Calculated properties

crystal & space group & system & theory & remark & result & measured \\
\hline
LaPdRuSn$_{2}$ & I-4m2 & uniaxial [001] strain of +1.6% & r²SCAN+rVV10 & - & density of states within about 0.2 eV of the Fermi energy 0.576 states/eV per atom & - \\
Zr$_{2}$SiAs & Pmn2$_{1}$ & - & DFT (PBEsol) & - & density of states within about 0.2 eV of the Fermi energy 0.441 states/eV per atom & - \\
TaW$_{2}$ & Fmmm & - & PW91 & - & density of states within about 0.2 eV of the Fermi energy 0.443 states/eV per atom; Fermi velocity averaged over the Fermi surface 7.901 10⁵ m/s & - \\
Si$_{2}$GeSn & R3m & - & DFT (PBE) & - & density of states within about 0.2 eV of the Fermi energy 0.062 states/eV per atom & - \\
MoRuN2 & P63/mmc & - & LAK & - & density of states within about 0.2 eV of the Fermi energy 0.860 states/eV per atom & - \\
SrNi$_{2}$Ge$_{2}$ & I4/mmm & uniaxial [001] strain of +2% & DFT (PBE) & - & density of states within about 0.2 eV of the Fermi energy 0.640 states/eV per atom; E$_{strain}$ 1.336 meV/atom; applied uniaxial stress (σ > 0 for tension) 1.137 GPa & - \\
ZrTaSi$_{4}$ & F222 & - & DFT (PBE) & - & density of states within about 0.2 eV of the Fermi energy 0.213 states/eV per atom & - \\
LiCaIn$_{2}$ & F-43m & - & revPBE & - & density of states within about 0.2 eV of the Fermi energy 0.571 states/eV per atom; Fermi velocity averaged over the Fermi surface 6.149 10⁵ m/s & - \\
Pt$_{3}$NiSi$_{4}$ & Pm & ε$_{biax}$ = +3% in the (001) plane, all other strains zero & DFT (PBE) & - & density of states within about 0.2 eV of the Fermi energy 0.288 states/eV per atom; E$_{strain}$ 28.50 meV/atom; average of the two in-plane principal stresses (tension taken as positive) 9.666 GPa & - \\
W2VGeSi5 & Cm & - & DFT (PBE) & - & density of states within about 0.2 eV of the Fermi energy 0.325 states/eV per atom & - \\
CoZnOTe & R3m & -0.5% biaxial strain in the (0001) plane & DFT (PBE) & - & density of states within about 0.2 eV of the Fermi energy 0.532 states/eV per atom; Fermi velocity averaged over the Fermi surface 2.241 10⁵ m/s; E$_{strain}$ 0.432 meV/atom; average of the two in-plane principal stresses (tension taken as positive) -0.766 GPa & - \\
PbGe & P63mc & - & DFT (PBE) & - & density of states within about 0.2 eV of the Fermi energy 0.165 states/eV per atom; Voigt–Reuss–Hill shear modulus 18.92 GPa; Hill-averaged Young's modulus 48.50 GPa; c$_{11}$ 63.79 GPa; c$_{12}$ 25.06 GPa; c$_{13}$ 20.96 GPa & - \\
Nb$_{2}$Mo$_{5}$ & Fmmm & +2% axial strain along [100] at fixed cross-section & DFT (PBEsol) & - & density of states within about 0.2 eV of the Fermi energy 0.536 states/eV per atom; E$_{strain}$ 7.741 meV/atom; applied uniaxial stress (σ > 0 for tension) 8.255 GPa & - \\
NbMoS3 & P21/m & +0.75% shear strain between [001] and [010] & GFN1-xTB (tight binding) & - & density of states within about 0.2 eV of the Fermi energy 0.409 states/eV per atom; E$_{strain}$ 0.110 meV/atom; shear stress τ 0.294 GPa & - \\
W$_{3}$Cu$_{2}$Al$_{4}$ & C222 & - & DFT (PBE) & - & density of states within about 0.2 eV of the Fermi energy 0.738 states/eV per atom & - \\
Fe$_{2}$Ru$_{3}$Ni$_{3}$ & Pmmm & uniaxial [010] strain of -1.2% & DFT (PBEsol) & - & density of states within about 0.2 eV of the Fermi energy 1.088 states/eV per atom; spin polarization near E$_{F}$ 2.08 %; largest single-site spin moment (m$_{max}$) 2.356 μB; E$_{strain}$ 1.184 meV/atom; applied uniaxial stress (σ > 0 for tension) -2.787 GPa & - \\
PtSn$_{4}$ & Ccce & uniaxial [001] strain of +3% & DFT (PBEsol) & - & density of states within about 0.2 eV of the Fermi energy 0.296 states/eV per atom & - \\
LaRu$_{2}$BiO$_{6}$ & R32 & - & revTPSS & - & density of states within about 0.2 eV of the Fermi energy 0.474 states/eV per atom; spin polarization near E$_{F}$ -84.86 %; largest single-site spin moment (m$_{max}$) 0.757 μB & - \\
TiTaCAl & R3m & uniaxial [11-20] strain of -3% & DFT (PBE) & - & density of states within about 0.2 eV of the Fermi energy 0.322 states/eV per atom; Fermi velocity averaged over the Fermi surface 3.477 10⁵ m/s; E$_{strain}$ 12.39 meV/atom; applied uniaxial stress (σ > 0 for tension) -9.258 GPa & - \\
BaIr$_{2}$P$_{2}$ & I4/mmm & - & DFT (r2SCAN) & - & density of states within about 0.2 eV of the Fermi energy 0.469 states/eV per atom & - \\
ReMoSe4 & - & sheet & DFT (PBE) & - & density of states within about 0.2 eV of the Fermi energy 0.425 states/eV per atom & - \\
body-centered cubic W & - & - & rVV10 & - & density of states within about 0.2 eV of the Fermi energy 0.447 states/eV per atom; Fermi velocity averaged over the Fermi surface 7.791 10⁵ m/s & - \\
rock-salt FeO & - & - & DFT (r2SCAN) & - & density of states within about 0.2 eV of the Fermi energy 0.588 states/eV per atom; Fermi velocity averaged over the Fermi surface 3.315 10⁵ m/s; spin polarization near E$_{F}$ -99.97 %; largest single-site spin moment (m$_{max}$) 3.676 μB & ordered moment 4.03 μB (for Fe, for the composition Fe₀.₉₉O, at 8 K, by neutron diffraction, on a powder) \\
zinc-blende MoN & - & - & DFT (r2SCAN) & - & density of states within about 0.2 eV of the Fermi energy 1.050 states/eV per atom; Fermi velocity averaged over the Fermi surface 3.847 10⁵ m/s & - \\
Ru$_{3}$Ir$_{5}$ & Amm2 & +2.4% (001) biaxial strain & DFT (LDA) & doubtful: the k-mesh, or the interpolation on it, may be too coarse & density of states within about 0.2 eV of the Fermi energy 1.050 states/eV per atom & - \\
ZrRuPdSi$_{2}$ & I-4m2 & - & DFT (PBE) & - & density of states within about 0.2 eV of the Fermi energy 0.439 states/eV per atom; orientationally averaged unscreened plasma frequency 4.711 eV; Drude ħω_p (ab-plane component) 4.055 eV; intraband plasma energy for polarisation parallel to the c axis 5.806 eV; ρ × λ (directional average) 12.80 10⁻¹⁶ Ω m²; basal-plane resistivity scaling figure of merit (ρ$_{0λ}$) 16.33 10⁻¹⁶ Ω m² & - \\
NbNF & Cmmm & - & optB88-vdW & - & density of states within about 0.2 eV of the Fermi energy 0.515 states/eV per atom & - \\
Ta$_{3}$Te$_{2}$Se & P-6m2 & - & DFT (PBEsol) & - & density of states within about 0.2 eV of the Fermi energy 0.794 states/eV per atom & - \\
SrGaAl2Si & P-3m1 & - & DFT (r2SCAN) & - & density of states within about 0.2 eV of the Fermi energy 0.293 states/eV per atom & - \\
AgCuAl & C2/m & -1.5% (001) biaxial strain & r²SCAN+rVV10 & - & density of states within about 0.2 eV of the Fermi energy 0.234 states/eV per atom & - \\
TiWO$_{5}$ & Amm2 & - & DFT (r2SCAN) & doubtful & density of states within about 0.2 eV of the Fermi energy 0.054 states/eV per atom & - \\
Z-phase NbCrN & - & -1.5% (001) biaxial strain & rev-vdW-DF2 & - & density of states within about 0.2 eV of the Fermi energy 0.369 states/eV per atom; E$_{strain}$ 11.82 meV/atom; average of the two in-plane principal stresses (tension taken as positive) -11.59 GPa & - \\